DFT (PBEsol) run on ordered CsCl₀.₅Br₀.₅ (P4/mmm), with +1.2% equibiaxial strain applied parallel to (001) finished: lattice constant a = 4.203 Å, lattice constant c = 8.277 Å
PBE+D3(BJ) run on ordered Hf₀.₆Ti₀.₄Se₁.₂Te₀.₈ (P3m1) finished: lattice constant a = 3.691 Å, lattice constant c = 31.31 Å
DFT (PBE) run on Ba₂CuO₂Te (P4/mmm) finished: lattice constant a = 4.149 Å, lattice constant c = 8.005 Å
rev-vdW-DF2 run on 3R graphite (C), with -0.75% equibiaxial strain applied parallel to (0001) finished: lattice constant a = 2.447 Å, lattice constant c = 9.904 Å; vs experiment: unstrained C (graphite, rhombohedral (β), R-3m): a = 2.46, c = 10.1 Å
DFT (PBE) run on CIn₂Te (R3m), P_{C}, 1-in-7 replacement finished: lattice constant a = 4.078 Å, mean distance from the doped site to its 4 nearest neighbours = 2.670 Å
DFT (PBE) run on HgZnSSe (R3m), Au substituting for Hg, under +3% of biaxial strain in the (0001) plane (on the ordered crystal's own axes), 25% Au finished: lattice constant a = 4.229 Å, lattice constant c = 20.00 Å, mean distance from the doped site to its 4 nearest neighbours = 2.565 Å, change in volume per atom = -1.086 %
DFT (PBEsol) run on BiPdPtSb (P3m1) finished: lattice constant a = 4.216 Å, lattice constant c = 5.556 Å, density = 12.27 g/cm³, mean distance to the nearest neighbour = 2.752 Å, shortest distance between two atoms = 2.715 Å
DFT (PBE) run on CaGe₂Pd₂ (I4/mmm), -1.5% biaxial strain in the (001) plane, indexed on the ordered cell finished: lattice constant a = 4.289 Å, lattice constant c = 10.35 Å; vs experiment: unstrained CaGe2Pd2 (ThCr2Si2-type tetragonal, I4/mmm): a = 4.322, c = 9.967 Å (300 K, powder XRD)
DFT (r2SCAN) run on MoRu (P-6m2) finished: lattice constant a = 2.753 Å, lattice constant c = 4.427 Å, density = 11.26 g/cm³, mean distance to the nearest neighbour = 2.725 Å, shortest distance between two atoms = 2.725 Å
DFT (PBE) run on beta-Mn₂O₇V₂ (C2/m) (remark: not the ground state) finished: lattice constant a = 6.440 Å, lattice constant b = 8.740 Å, lattice constant c = 5.051 Å; vs experiment: a = 6.713, b = 8.725, c = 4.969 Å (beta, monoclinic, diffraction, on the paper's own axes)
DFT (PBE) run on Se₂Si (Fdd2) finished: lattice constant a = 8.465 Å, lattice constant b = 8.466 Å, lattice constant c = 9.209 Å, density = 3.744 g/cm³, mean distance to the nearest neighbour = 2.312 Å, mean distance from Si to its 4 nearest neighbours = 2.312 Å; vs experiment: Se2Si (Ibam): density 3.65 g/cm³
PBE+D3(BJ) run on BiIn₂Sb (P4mm), Te_{Bi}, 1-in-8 replacement finished: lattice constant a = 4.893 Å, lattice constant c = 4.783 Å, mean distance from the doped site to its 4 nearest neighbours = 3.032 Å, change in volume per atom = 0.262 %